ScAgNiGa [P3̄m1] by HSE06 hybrid DFT -> calculated E_gap 0.00 eV
alpha-MnMoO4-type CrVO4 [C2/m], at 3 GPa by r2SCAN meta-GGA -> cell parameter a 9.739 angstrom, unit-cell parameter b 8.784 angstrom, length of lattice vector c 6.800 angstrom, theoretical density 4.001 g/cm3, average nearest-neighbor distance ⟨dNN⟩ 1.742 angstrom, minimum first-shell distance around Cr 1.892 angstrom
Mn2Rh3Sb [P-3m1], +1.5% biaxial strain in the (0001) plane by mBEEF -> average DOS within approximately ±0.2 eV of the Fermi level 0.294 states/eV per atom, spin polarisation near the Fermi level 74.45 %, maximum local spin moment 4.067 Bohr magnetons
carbon dioxide [Pnma], at a pressure of 1 GPa by r2SCAN+D3(BJ) -> mh* (harmonic average over directions) 3.372 m0
antimony sesquioxide [P2₁/m] by HSE06+D3(BJ) -> calculated E_gap 3.88 eV [expt.: Sb2O3 (Fd-3m): optical gap 4.0 eV (roughly, for indirect transitions, at an unstated temperature, by optical measurements)]
In₃AlP₂Sb₂ [Amm2], uniaxial strain ∥ [100]: +2%, transverse dimensions constant by r2SCAN meta-GGA -> average nearest-neighbor distance ⟨dNN⟩ 2.588 angstrom, minimum first-shell distance around P 2.448 angstrom, longest P–neighbour distance in the first coordination sphere 2.632 angstrom
ruthenium tetraoxide [C2/c] by HSE06+D3 -> calculated E_gap 3.88 eV
Y3Lu3Ta2O14 [C2] by r2SCAN meta-GGA -> calculated smallest direct gap 4.106 eV
TiTaMo₄ [F4̄3m] by WC (remark: doubtful: it includes the strain energy of another functional's geometry) -> E_form 0.03 eV/atom
Ti₂TaAl [P4/mmm] by DFT (PBEsol) (remark: without LO-TO splitting) -> maximum zone-center phonon frequency (no LO-TO splitting) 300 cm^-1
ZrCu₄Zn [F4̄3m] by HSE12 -> average DOS within approximately ±0.2 eV of the Fermi level 0.157 states/eV per atom, shear modulus (VRH average) 60.84 GPa, E_VRH 157.7 GPa, single-crystal elastic constant C11 190.4 GPa, single-crystal elastic constant C12 98.20 GPa, single-crystal elastic constant C44 73.26 GPa
ZnInGaSe₃Te [P1], uniaxial strain ∥ [100]: +2.4%, transverse dimensions constant by revM06 -> calculated E_gap 3.36 eV
Ni3AgCu2Au2 [R3m] by r2SCAN meta-GGA -> average DOS within approximately ±0.2 eV of the Fermi level 0.756 states/eV per atom
hexagonal dipalladium silicide, uniaxial strain ∥ [112̄0]: +1.5%, transverse dimensions constant by HSE06 hybrid DFT -> average DOS within approximately ±0.2 eV of the Fermi level 0.165 states/eV per atom, E_strain 2.411 meV/atom, uniaxial tensile stress (negative in compression) 3.591 GPa
Zr3AlN [Cmcm] by HSE06 hybrid DFT -> calculated E_gap 0.00 eV
PbFCl-type gadolinium oxide chloride by HSE06 hybrid DFT -> net magnetic moment μ 2.33 μ_B/atom